Simulation summary

As measured, SrS (Fm-3m) has a volume of 27.26 Å³/atom (diffraction). When rocksalt SrS (space group Fm-3m, No. 225) is calculated with r2SCAN+rVV10, the cell volume per atom is 27.2 Å3/atom. When FeZr24W7N48 (space group Cm) is calculated with r²SCAN, the cell volume per atom is 12.4 Å3/atom. When La3GaO6 (space group Cmc21, No. 36) is calculated with HSE06, the cell volume per atom is 15.7 Å3/atom. As measured, CeSn3 (Pm-3m) has a volume of 26.14 Å³/atom (diffraction). When CeSn3 (space group Pm-3m, No. 221) is calculated with r²SCAN, the cell volume per atom is 26.6 Å3/atom. When Ba3VO5 (space group I4/mcm, No. 140) is calculated with r2SCAN+U, the cell volume per atom is 17.4 Å3/atom. When Sc8N5 (space group R-3m) is calculated with r2SCAN+rVV10, the cell volume per atom is 14.4 Å3/atom. When BaCd2Cl6 (space group P-31m, No. 162) is calculated with r2SCAN+rVV10, the cell volume per atom is 29.0 Å3/atom. Measurements on MgB4 (Pnma) find a volume of 9.04 Å³/atom (diffraction). We ran HSE06 on MgB4 (space group Pnma, No. 62) and found that its cell volume per atom is 8.8 Å3/atom. When Au3Zn (Cmce) is measured, the volume is 16.26 Å³/atom (diffraction). We ran r²SCAN on Au3Zn (space group Pm-3m, No. 221) and found that its cell volume per atom is 16.7 Å3/atom. When YBiTe3 (space group R3m) is calculated with rev-vdW-DF2, the cell volume per atom is 34.3 Å3/atom. When Y2Si3O3N4 (space group P-421m, No. 113) is calculated with r²SCAN, the cell volume per atom is 11.8 Å3/atom. Experiment gives RbSr(CO3)F (P-6m2) a volume of 16.65 Å³/atom (293 K, diffraction). When RbSr(CO3)F (space group P-6m2) is calculated with r²SCAN, the cell volume per atom is 16.6 Å3/atom. When AgCd2InS4 (space group Pmn21) is calculated with r2SCAN+rVV10, the cell volume per atom is 24.6 Å3/atom. We ran r²SCAN on Rh2Zn3Sn2 (space group P63/mmc, No. 194) and found that its cell volume per atom is 17.4 Å3/atom. We ran r²SCAN on Mn6SbO12 (space group R-3, No. 148) and found that its cell volume per atom is 10.4 Å3/atom. When Cu2ZnSnTe2Se2 (space group Fmm2, No. 42) is calculated with r2SCAN+rVV10, the cell volume per atom is 25.4 Å3/atom. We ran PBE0 on Ba3SrLa8F32 (space group Cm, No. 8) (non-spin-polarized) and found that its cell volume per atom is 15.9 Å3/atom. We ran r²SCAN on Cu2MgGeSe4 (space group I-42m, No. 121) and found that its cell volume per atom is 22.6 Å3/atom. When NdAuGa3 (space group I4mm, No. 107) is calculated with r²SCAN, the cell volume per atom is 19.9 Å3/atom. Experiment gives Sr2CuTeO6 (I4/m) a volume of 12.49 Å³/atom (diffraction). We ran r2SCAN+U+rVV10 on double perovskite Sr2CuTeO6 and found that its cell volume per atom is 12.4 Å3/atom. When Sr3W2O9 (space group C2/c, No. 15) is calculated with r2SCANh, the cell volume per atom is 12.8 Å3/atom. When UGaGe2 (space group P4/mmm, No. 123) is calculated with r²SCAN, the cell volume per atom is 19.0 Å3/atom. We ran r2SCAN+U on Mn16SnSi15O48 (space group P1, No. 1) and found that its cell volume per atom is 11.6 Å3/atom. We ran r²SCAN on Mg3V2O8 (space group C2/m, No. 12) and found that its cell volume per atom is 10.9 Å3/atom.